Ti2W2SSe7 (P3m1) by SCAN -> computed energy gap 0.0 eV
X2-yttrium orthosilicate (C2/c, #15), +1.5% biaxial strain in (010), no Poisson relaxation by DFT-PBEsol -> computed energy gap 4.7 eV; vs experiment: unstrained Y2SiO5 (C2/c): optical gap 6.69 eV (8 K)
BaO₆Ta₄ (P4/mmm, #123) by HSEsol -> computed energy gap 0.0 eV
Al₃Se₂Te (C2/m, #12) by r2SCAN+D3(BJ) -> computed energy gap 2.0 eV
Ag₃Ba₃CaPd₃Sr₂ (C2, #5), +2% biaxial strain in (100), no Poisson relaxation by rev-vdW-DF2 -> computed energy gap 0.0 eV
Ba₂Bi₃Li₈Sb (Pm, #6) by DFT-PBEsol -> computed energy gap 0.4 eV
HfO₈Si₃ (P2/m, #10) by HSE06@PBE -> computed energy gap 3.7 eV
NV₄ (Pm3̄m, #221), +1% isotropic strain within the (110) plane by DFT (LDA) -> computed energy gap 0.0 eV
MgVI4 (P2/m) by PBEsol+DMFT -> computed energy gap 2.6 eV
Nb₃S₄Se₂ (P3m1, #156) by r2SCAN+D3(BJ) -> computed energy gap 0.0 eV
Mo₄Ti₃ (I4/mmm, #139), at 10 gigapascals by vdW-DF2 -> computed energy gap 0.0 eV
HfTa₂W₈ (C2/m, #12) by r2SCAN+SOC -> computed energy gap 0.0 eV